Computed values

With HISS, we obtain for TlAlK2I6 (R3) a theoretical E_g of 2.9 eV.
Calculations on IrRuSi2 (Pmn21) with vdW-DF (remark: doubtful: it includes the strain energy of another functional's geometry) yield a formation energy from the elements of -0.4 eV atom⁻¹.
Calculations on MoHf2 (Cmcm) (under uniaxial strain of -1% in the [010] direction) with MACE-MPA-0 (machine-learned potential) (remark: without LO-TO splitting) yield a highest-frequency Γ mode without LO–TO splitting of 150 cm^-1.
Calculations on BiRb2CsF6 (R3) with HSE06+BSE yield an exciton binding energy (lowest direct state) of 1.975 eV, a first bright exciton energy E_X of 4.297 eV and a BSE refractive index at 589 nm of 1.621.
Calculations on SnMgTe (F-43m) (cell parameters taken from MgPtTe) with PBEsol yield an avg. NN distance r_NN of 2.741 angstrom and an avg. NN distance at the Sn site (8 neighbors) of 2.741 angstrom.
With r2SCAN, we obtain for Ti2TaNb3 (Cmmm) an average volume per atom of 18 Å^3/atom.
With HSEsol, we obtain for rock-salt ScS (under uniaxial strain of +2.4% in the [110] direction) a density of states N(E) averaged over approximately E_F ± 0.2 eV of 0.400 states/eV per atom, a Fermi velocity averaged over the Fermi surface of 9.285 10⁵ m/s, a strain-induced change in total energy of 3.942 meV per atom and an axial stress under uniaxial loading (tensile positive) of 2.815 GPa.
Calculations on Al3GaAs3Sb (P3m1) (biaxial ε_∥ = -1.2%, (0001) plane) with PBEsol (remark: without LO-TO splitting) yield a highest-frequency Γ mode without LO–TO splitting of 377 cm^-1.
Calculations on CaFI (P4/nmm) with r2SCAN yield an average volume per atom of 25 Å^3/atom.
Calculations on PtCaBaO3 (C2/m) with PBEsol (remark: doubtful) yield an average high-frequency dielectric constant of 6.580 and an orientationally averaged refractive index in the long-wavelength limit of 2.565.
Calculations on Hf4GaAlN2 (P-6m2) with HSE06 yield a formation energy from the elements of -1.2 eV atom⁻¹.
Calculations on Al2Se2ClBr (Cm) with rVV10 yield a compression modulus of 16 GPa.
With LDA, we obtain for ZnPdYGe2 (I-4m2) an average volume per atom of 17 Å^3/atom.
With PBEsol, we obtain for In4CdP4Se (R3m) an average volume per atom of 26 Å^3/atom.
With LDA, we obtain for Heusler GaFe2Mn (remark: not the ground state) a formation energy from the elements of -0.2 eV atom⁻¹.
Calculations on Ge2Sn3S4Se6 (P3m1) with HSE06+D3(BJ) yield an electron effective mass m* of 0.42 mₑ.
Calculations on SnCa2GeTe4 (P2/m) with LDA yield a lowest Γ-point phonon frequency excluding acoustic modes (imaginary reported as negative) of 46.09 cm^-1.
Calculations on ZrPtS2Se2 (P3m1) with LDA yield a density of states N(E) averaged over approximately E_F ± 0.2 eV of 0.147 states/eV per atom.
With optB88-vdW, we obtain for ZnIrLa (P-6m2) a density of states N(E) averaged over approximately E_F ± 0.2 eV of 0.515 states/eV per atom.
Calculations on GaAlIn2Se4 (I-42m) with HSE06 yield a lowest Γ-point phonon frequency excluding acoustic modes (imaginary reported as negative) of 30.68 cm^-1.
With PBEsol, we obtain for BiTeO (I4/mmm) a compression modulus of 70 GPa.
With r2SCAN, we obtain for Zn4BeSTe4 (I-4) a lowest Γ-point phonon frequency excluding acoustic modes (imaginary reported as negative) of 69.96 cm^-1, an average high-frequency dielectric constant of 7.248, an orientationally averaged refractive index in the long-wavelength limit of 2.692 and an optical birefringence (extraordinary minus ordinary) of 0.013.
Calculations on Rh2Ni2AsP (P4mm) with r2SCAN yield an out-of-plane (c-axis) ρλ product of 37.25 10⁻¹⁶ Ω m².
Calculations on W5Nb3 (I-4m2) with PET-OMAD-S (machine-learned potential) yield a compression modulus of 237 GPa.
Calculations on Ti3Mg2 (R-3m) (-0.8% biaxial strain in the (0001) plane) with WC yield a density of states N(E) averaged over approximately E_F ± 0.2 eV of 1.295 states/eV per atom, a spin polarization near E_F of 1.59 % and a largest local magnetic moment (spin contribution) of 0.729 Bohr magnetons.
With PET-MAD-S 1.6 (machine-learned potential), we obtain for Ba2ZnO2I2 (C2/m) a lowest Γ-point phonon frequency excluding acoustic modes (imaginary reported as negative) of 48.47 cm^-1, a direction-averaged lattice contribution to the thermal conductivity at room temperature of 1.369 W/(m·K) and a Tr(κ_L)/3 at room temperature with zero isotopic mass variance of 1.373 W/(m·K).
With r2SCAN, we obtain for Rh9MoCr2 (P-3m1) a density of states N(E) averaged over approximately E_F ± 0.4 eV of 0.914 states/eV per atom, a spin polarization near E_F of 28.31 % and a largest local magnetic moment (spin contribution) of 2.842 Bohr magnetons.
With HSEsol, we obtain for MgRaPH (P3m1) (remark: without LO-TO splitting) a highest-frequency Γ mode without LO–TO splitting of 999 cm^-1.
With HSE06, we obtain for ZnSe (Fm-3m) (biaxial ε_∥ = +3%, (001) plane) a density of states N(E) averaged over approximately E_F ± 0.2 eV of 0.173 states/eV per atom, a Fermi velocity averaged over the Fermi surface of 3.726 10⁵ m/s, a strain-induced change in total energy of 12.90 meV per atom and an average in-plane stress (tensile positive) of 3.311 GPa.
Calculations on Ga2AlCr6C3 (C2/m) with PBEsol yield a ρ of 6.505 g/cc, an avg. NN distance r_NN of 2.121 angstrom, a length of lattice vector a of 4.887 angstrom, a unit cell dimension b of 8.468 angstrom, a cell length c of 6.549 angstrom and a β angle of the conventional unit cell of 104.3 °.
Calculations on beta-Cr2N (P-31m) with SCAN+rVV10 yield a formation energy from the elements of -0.2 eV atom⁻¹. Experimentally, it has a formation enthalpy of -31 kcal/mol (hexagonal close-packed, N superlattice, 298 K).
Calculations on 1T-PtS2 (P-3m1) (+1.12% shear strain between [1-100] and [0001]) with GFN1-xTB (tight binding) (remark: doubtful: it relaxed to a cell whose proportions differ from the given one's by over 8%; without LO-TO splitting) yield a highest-frequency Γ mode without LO–TO splitting of 325 cm^-1. As measured, PtS2 (P-3m1) has a highest zone-centre phonon of 343 cm⁻¹ (film, Raman).